DFT results

intermetallic HfMo5 in P4/mmm | HSE06 hybrid DFT | atomic volume 16.3 Å3/atom
Y4PNS2 in P2/m | r2SCAN+SOC | atomic volume 20.0 Å3/atom
Co2FeZn in P4/mmm | PET-OMat-S (machine-learned potential) | atomic volume 11.6 Å3/atom
ScW2Si2 in P4/mbm | DFT-LDA | atomic volume 14.9 Å3/atom
silver thallium selenide AgTlSe2 in R-3m, +1.2% biaxial strain in the (11-20) plane | HSE06 hybrid DFT | atomic volume 23.5 Å3/atom [experiment: unstrained AgTlSe2 (P-31m): volume = 28.01 Å³/atom (diffraction)]
α-AgGaO2 in R-3m, -1.5% uniaxial strain along [1-100] | DFT (PBEsol) | atomic volume 11.8 Å3/atom [experiment: unstrained AgGaO2 (Pna21): volume = 13.59 Å³/atom (293 K, diffraction)]
intermetallic PtCu3Al4 in P4/mmm | r2SCAN meta-GGA | atomic volume 13.4 Å3/atom
WVSiGe3 in Amm2 | LAK | atomic volume 14.6 Å3/atom